Calculated properties

- rhombohedral Co₂ClF₃ (R-3m): r2SCAN+U magnetic moment 1.00 μ_B/atom
- K2NiF4-type calcium orthogermanate (I4/mmm): AFQMC on the volume (against r2SCAN) relative AFQMC correction to the equilibrium volume 0.5 %
- monoclinic LiNi₂RhO₆ (Cm): r2SCAN meta-GGA calculated density 5.88 g cm⁻³, cohesive energy (E_coh) 4.48 eV per atom, DOS at the Fermi level 0.229 per eV per atom
- orthorhombic Na₂CuO₂ (Immm), double counting: following, kelvin: 600: PBEsol+DMFT at 600 K minimum of the magnetic-ion character at the VBM and at the CBM (DMFT, 0 if gapless or if the gap is set by a wide band) 42 %
- tetragonal La₂MgH₂ (I4/mmm): r2SCAN+D3 calculated density 4.63 g cm⁻³, energy above the convex hull of competing phases 33 meV per atom, DOS at the Fermi level 0.58 per eV per atom
- Ba2ThSnO6 (C2/m): r2SCAN meta-GGA volume 16.2 Å^3/atom
- Cs2MnPdCl6 (P4/mmm): r2SCAN+U ΔH_f -1.64 eV per atom
- Zr2FeAl3 (Pmna): DFT (PBE) volume 16.8 Å^3/atom
- orthorhombic KCuZrS₃ (Cmcm): HSE06 hybrid DFT calculated band gap E_g 1.49 eV [experiment: optical gap 1.4 eV (at an unstated temperature, by diffuse reflectance, on a powder)]
- rhombohedral Tl₆UO₁₂ (R-3): r2SCAN meta-GGA magnetic moment 0.00 μ_B/atom
- KCu(CO3)F (Pmc21): constrained RPA (on PBEsol's bands without spin) energy needed to transfer an electron from one ion to another, normalized by its orbitals' broadening from hopping 1.25, U/W for the frontier d manifold in the constrained random-phase approximation 1.24, U_cRPA (frontier d bands) 2.1 eV
- tetragonal Na₂BeGeO₄ (I-4): r2SCANh ΔH_f -2.21 eV per atom